Computed values

[GW (G0W0@r2SCAN)] Cd3Zn2Se2Te3 in Cm: theoretical largest energy gap near the Fermi level = 1.325 eV, theoretical HOMO-LUMO gap = 1.325 eV
[HSE] BaH2SiP4O14 in P-1, substitutional N impurity at the O site (N_O) (site 5 of 7), dopant: N, 3.57%: theoretical largest energy gap near the Fermi level = 4.006 eV, theoretical HOMO-LUMO gap = 3.801 eV, cell spin magnetic moment = 1 μB
[GGA-PBEsol] RaB2PbO6 in R-3 (remark: doubtful): theoretical largest energy gap near the Fermi level = 2.337 eV
[r²SCAN] Cd5HgSeTe5 in P3m1: theoretical largest energy gap near the Fermi level = 0.514 eV, theoretical HOMO-LUMO gap = 0.514 eV
[HSE] SnSb2Te4 in R-3m, substitutional Y impurity at the Sb site (Y_Sb), dopant: Y, 12.5%: theoretical largest energy gap near the Fermi level = 0.877 eV, theoretical HOMO-LUMO gap = 0.877 eV
[GFN1-xTB (tight binding)] SnSi7Ge8 in P-42m, neutral Ge-on-Si antisite (site 4 of 4), 32-atom cell: theoretical largest energy gap near the Fermi level = 0.271 eV, theoretical HOMO-LUMO gap = 0.271 eV
[HSEsol] CuC4N2H4Cl2, substitutional Cd impurity at the Cu site (Cd_Cu) in a sheet, 1 out of 4: theoretical largest energy gap near the Fermi level = 2.936 eV, theoretical HOMO-LUMO gap = 2.936 eV, cell spin magnetic moment = 3 μB, maximum site-projected spin moment = 0.691 μB
[HSE] YGaAl6N8 in P-42m, substitutional Sc impurity at the Y site (Sc_Y), 1 out of 4: theoretical largest energy gap near the Fermi level = 3.913 eV, theoretical HOMO-LUMO gap = 3.913 eV
[HSE] Ga7P4As3 in Cm, neutral As-on-P antisite (As_P) (site 2 of 4), 42-atom simulation cell: theoretical largest energy gap near the Fermi level = 1.966 eV, theoretical HOMO-LUMO gap = 1.966 eV
[GGA-PBEsol] CaLaCuSSe2 in Cmcm, substitutional Sc impurity at the Ca site (Sc_Ca), 1 out of 6: theoretical largest energy gap near the Fermi level = 0.863 eV, theoretical HOMO-LUMO gap = 0.000 eV
[BLYP] RbFeGaF6 in P312, neutral F vacancy, 27-atom cell (remark: doubtful): theoretical largest energy gap near the Fermi level = 0.795 eV
[HSE06+D3(BJ)] ScSb3Se4Te2 in P1, neutral Sb-site vacancy (V_Sb) (site 2 of 3), 30-atom simulation cell: theoretical largest energy gap near the Fermi level = 1.131 eV, theoretical HOMO-LUMO gap = 0.000 eV
[r²SCAN] Rb5AgAs2 in R-3m, substitutional Sn impurity at the As site (Sn_As), 1 out of 8: theoretical largest energy gap near the Fermi level = 0.447 eV, theoretical HOMO-LUMO gap = 0.000 eV
[mBEEF] LiNbO3-type zinc metatitanate in R3c, substitutional Ta impurity at the Zn site (Ta_Zn), 1 out of 8: theoretical largest energy gap near the Fermi level = 2.942 eV, theoretical HOMO-LUMO gap = 0.041 eV [experiment: undoped ZnTiO3 (R-3): band gap 3.1 eV]
[HSE] RuAl2 in I4/mmm, substitutional As impurity at the Ru site (As_Ru), 1 out of 9: theoretical largest energy gap near the Fermi level = 0.339 eV, theoretical HOMO-LUMO gap = 0.000 eV [experiment: undoped RuAl2 (Fddd): band gap 0.3 eV (polycrystal, 95% dense, Arrhenius fit of resistivity above 500 K)]
[HISS] fergusonite gadolinium orthoniobate, substitutional Cu impurity at the Nb site (Cu_Nb), 1 out of 4 (remark: doubtful): theoretical largest energy gap near the Fermi level = 2.332 eV [experiment: GdNbO4 (C2/c): optical gap 4.93 eV (from a fit that allows for excitons, at an unstated temperature, by diffuse reflectance, on a powder)]